DFT results

## alpha-trisilicon tetranitride, (11-20)-plane biaxial strain: -1.5%
DFT-LDA results
theoretical minimum direct band gap: 4.408 eV
measured: unstrained Si3N4 (P31c): optical gap = 5.6 eV (powder, diffuse reflectance edge)

## cubic perovskite strontium hafnium oxide
MS2 results
theoretical minimum direct band gap: 4.320 eV
measured: SrHfO3 (Pnma): band gap = 6.1 eV (film, spectroscopic ellipsometry)

## GaIn3Se3S in P3m1, (0001)-plane biaxial strain: +1.5%
GW (G0W0 from PBE) results
theoretical minimum direct band gap: 0.746 eV

## coesite (silicon(IV) oxide)
HSE06@PBE results
theoretical minimum direct band gap: 7.778 eV
measured: SiO2 (P42/mnm): optical gap = 8.75 eV (single crystal, 290 K, optical absorption threshold)